In the lab, ZnS (cubic, F-43m) shows an electron affinity of 3.9 eV (298 K). When the (101̄0) 6H-ZnS surface (11.1 Å film) is calculated with DFT (PBE), the CBM depth below vacuum is 4.20 eV.
When the (101̄0) Sn₄Cu₃Au surface in P3̄m1 (3.6 Å film) is calculated with PBE+D3(BJ), the electronic DOS in a window of about ±0.2 eV centered on the Fermi energy is 0.428 states/eV per atom.
When Mo2WSe3Te3 in Cm is calculated with MS2 (remark: doubtful: it includes the strain energy of another functional's geometry), the ΔH_mix relative to MoSeTe (R3m) and WSeTe (R3m) is -2.069 meV atom⁻¹.
We ran MACE-MPA-0 (machine-learned potential) on ZnSn₂MgO₄ in P4/mmm and found that its arithmetic mean of the Voigt and Reuss shear moduli is 14.80 GPa, its Young's modulus (Voigt–Reuss–Hill average) is 42.33 GPa and its frequency of the highest optical mode at Γ in the computed cell is 224.8 cm-1.
When the (110) surface of diamond cubic Si in Fd-3m (13.6 Å film, hydrogen-capped) is calculated with DFT (LDA), the VBM depth below vacuum is 4.61 eV.
We ran DFT (PBE) on a neutral magnesium vacancy defect (6-fold site) in Mg₂SiGeO₆ in Cm (30-atom cell) and found that its total spin moment ms of the cell is 2 μ_B and its highest spin magnetic moment among all atomic sites is 0.454 μ_B.
When InN (P63mc) is measured, the electron affinity is 5.8 eV (approximate). We ran DFT (PBE) on the (11-20) surface of wurtzite InN in P63mc (9.0 Å film) and found that its CBM depth below vacuum is 4.95 eV.
We ran DFT (PBEsol) on the (112̄0) GaAl₂NP₂ surface in P3m1 (5.5 Å film) and found that its VBM depth below vacuum is 5.38 eV.
When the (112̄0) ZnSiN₂ surface in R3m (9.3 Å film) is calculated with DFT (PBE), the surface energy σ is 0.93 J/m2.
When ZrO2 (tetragonal, P42/nmc) is measured, the smallest direct gap is 5.87 eV (film, nanostructure, 5 nm layers in Al2O3 nanolaminate, Al2O3 absorption subtracted, optical transmission and reflection). We ran DFT (PBEsol) on the (101) t-ZrO₂ surface (5.9 Å film) and found that its calculated direct band gap is 3.956 eV.
When TiPbO3 (P4mm) is measured, the volume is 12.62 Å³/atom (298 K, diffraction). When TiPbO₃ in R3m is calculated with DFT (PBE), the mean atomic volume is 12.9 A^3/atom.
We ran DFT (PBEsol) on NbTaCN in Pm and found that its electronic DOS in a window of about ±0.4 eV centered on the Fermi energy is 0.401 states/eV per atom.
We ran DFT (LDA) on the (010) HfTi₂CN₂ surface in Imm2 (6.5 Å film) and found that its electronic DOS in a window of about ±0.2 eV centered on the Fermi energy is 0.363 states/eV per atom.
We ran PET-OMAD-S (machine-learned potential) on the (10-10) surface of PtCuSn2 in P-3m1 (3.5 Å film) and found that its surface energy σ is 0.94 J/m2.
We ran HSE06@PBE on the (010) surface of Ge5Si in Imm2 (6.0 Å film, hydrogen-capped) and found that its CBM depth below vacuum is 3.22 eV.
We ran DFT (PBE) on Bi₄NaO₆I in P6/mmm and found that its average electron effective mass is 0.34 m0.
We ran DFT (r2SCAN) on Cd₃HgS₃Se in P3m1 and found that its a-axis lattice constant is 4.220 Å and its c is 13.74 Å.
We ran DFT (PBEsol) on Sc2MgZnAl2O8 in Imm2 and found that its average electron effective mass is 0.40 m0.
We ran DFT (LDA) on Al4Ga2NP2As3 in Cm and found that its ΔH_mix relative to Ga₆NP₂As₃ (Cm) and Al₆NP₂As₃ (Cm) is 11.94 meV atom⁻¹.
We ran DFT (PBEsol) on Pb substituting for Ba in cubic BaZrO3 in Pm-3m (1 in 7) (remark: doubtful: the result may have an error that comes from the set-up or the analysis) and found that its average distance from the impurity site to the 12 nearest atoms is 2.985 Å.
We ran rVV10 on bismuth on the selenium site (next to 3 Mo) in MoTaSe₄ in P6̄m2 (1 in 16) (remark: doubtful) and found that its electronic DOS in a window of about ±0.4 eV centered on the Fermi energy is 0.511 states/eV per atom.
We ran SevenNet-0 (machine-learned potential) on Al₄MgCdO₈ in F4̄3m and found that its arithmetic mean of the Voigt and Reuss shear moduli is 67.44 GPa, its Young's modulus (Voigt–Reuss–Hill average) is 179.4 GPa, its second-order elastic constant C11 is 225.8 GPa, its second-order elastic constant C12 is 151.3 GPa, its second-order elastic constant C44 is 100.3 GPa and its frequency of the highest optical mode at Γ in the computed cell is 815.7 cm-1.
When an atomically thin sheet of monoclinic InSe (2 layers) is calculated with PBEsol+D3, the VBM depth below vacuum is 5.49 eV.
When the (110) TlCsClBr surface in P4mm (13.7 Å film) is calculated with HSE06@PBE, the CBM depth below vacuum is 1.68 eV.
When scandium on the hafnium site in 1T-HfS₂ in P3̄m1 (under +3% of biaxial strain in the (0001) plane, 1 in 9) is calculated with revPBE (remark: doubtful: it includes the strain energy of another functional's geometry), the substitutional energy is 0.61 eV.
When the (010) surface of Ta2VCN2 in Amm2 (13.4 Å film) is calculated with DFT (LDA), the electronic DOS in a window of about ±0.2 eV centered on the Fermi energy is 0.571 states/eV per atom.
When HfTa2NbN4 in P-6m2 is calculated with DFT (PBEsol), the electronic DOS in a window of about ±0.4 eV centered on the Fermi energy is 0.230 states/eV per atom.
We ran DFT (PBE) on tungsten on the niobium site in Al₆NbTa in Cmmm (under -0.75% of biaxial strain in the (010) plane ({001} on the underlying tetragonal axes), 1 in 4) (remark: doubtful: it includes the strain energy of another functional's geometry) and found that its substitutional energy is 1.22 eV.
When ZnMgO₂ in P4/mmm is calculated with DFT (PBE), the formation enthalpy is -1.99 eV per atom.
When an atomically thin sheet of TiS₂ in P3̄m1 (3 layers) is calculated with PBE+D3(BJ), the cleavage energy is 0.57 J/m2.
We ran PET-OMat-S (machine-learned potential) on TiHfGe₂Si₂ in F222 and found that its formation enthalpy is -0.43 eV per atom.
We ran DFT (PBE) on Na₂BrF in P4/mmm and found that its mass density is 2.798 g/cm^3, its mean nearest-neighbour distance is 2.755 Å, its mean interatomic distance between fluorine and its 6 nearest neighbouring atoms is 2.781 Å and its mean interatomic distance between bromine and its 6 nearest neighbouring atoms is 2.781 Å.